[DFT-PBE] Mo2F5 [C2/c] (remark: not the ground state; doubtful: the run may have ended in a false, metastable or unconverged electronic or spin state): largest spin moment on one atom = 2.035 μB
[PBE+D3(BJ)] HfVSe4 [P2/m], +0.75% biaxial strain in the (100) plane: largest spin moment on one atom = 1.252 μB, energy relative to the unstrained cell = 0.906 meV/atom, mean in-plane stress, positive in tension = 0.949 GPa
[DFT-PBE] Ba4CoPd4Si5 [Cmcm]: largest spin moment on one atom = 0.000 μB
[PBE+U] AgCoVO4 [Pnma]: largest spin moment on one atom = 2.720 μB
[LDA+U] ScBi2FeO6 [R3], +1.5% biaxial strain in the (0001) plane (remark: not the ground state): largest spin moment on one atom = 4.204 μB
[DFT (r2SCAN)] RbNa2FeO3 [Pnma]: largest spin moment on one atom = 3.850 μB
[DFT-PBE] Mn2Ta2O7 [Fd-3m], spins ferromagnetic: largest spin moment on one atom = 4.449 μB
[DFT-PBEsol] BaEuTi2O6 [P4/mmm]: largest spin moment on one atom = 6.451 μB
[DFT-PBE] NiBSi9C9 [P3m1]: largest spin moment on one atom = 0.140 μB
[PBE+U] EuV6Ge6 [P6/mmm]: largest spin moment on one atom = 6.600 μB
[DFT-PBE] MnPdGe4 [I4/mcm]: largest spin moment on one atom = 2.860 μB
[DFT-PBE] MnFePd [I4mm], +3.6% shear strain between [001] and [100] (remark: doubtful: differences from other cells or methods may come from unequal k-meshes, smearings or other settings): largest spin moment on one atom = 2.547 μB
[DFT-PBE] triphylite (LFP), +1.6% biaxial strain in the (100) plane, other dimensions held (remark: not the ground state): largest spin moment on one atom = 3.607 μB, energy relative to the unstrained cell = 3.110 meV/atom, mean in-plane stress, positive in tension = 3.330 GPa; vs lab value: unstrained LiFePO4 (olivine, Pnma): ordered moment = 3.8 μB (for Fe, neutron diffraction)
[r2SCAN0] trirutile Ta2VO6, spins alternating (001) planes: largest spin moment on one atom = 2.495 μB
[DFT-PBE] H4CuO2Cl2 [C2/m] (remark: not the ground state): largest spin moment on one atom = 0.665 μB
[DFT (r2SCAN)] Li2VCrO4 [C2/c]: largest spin moment on one atom = 2.900 μB
[DFT (LDA)] Cr4S3OBr4, atomically thin sheet, +0.5% biaxial strain in its plane: largest spin moment on one atom = 3.202 μB, energy relative to the unstrained cell = 0.512 meV/atom, mean in-plane stress, positive in tension = 0.650 N/m
[DFT-PBEsol] α-bismuth ferrite, +1.5% biaxial strain in the (0001) plane, other dimensions held: largest spin moment on one atom = 3.647 μB, mean in-plane stress, positive in tension = 4.981 GPa; vs lab value: BiFeO3 (R3c): ordered moment = 3.9 μB (for Fe, give or take 0.2, including the spin that spreads onto neighbouring oxygen, at 5 K, by inelastic neutron scattering, on a single crystal)
[PBE+U] Cu2CrNiO4 [P2/c]: largest spin moment on one atom = 2.920 μB
[DFT (r2SCAN)] Li2CaCoF7 [Ima2]: largest spin moment on one atom = 3.240 μB
[LAK] MnNiF4 [Cmmm], on the lattice of FeNiF4: largest spin moment on one atom = 4.618 μB
[DFT (r2SCAN)] LiMnF3 [P6_322]: largest spin moment on one atom = 4.620 μB
[PBE+U] AgCo7O8 [R-3m]: largest spin moment on one atom = 2.655 μB
[PBE+U] sodium chromite (NaCrO2) [C2/m], +3% biaxial strain in the (001) plane, other dimensions held: largest spin moment on one atom = 2.852 μB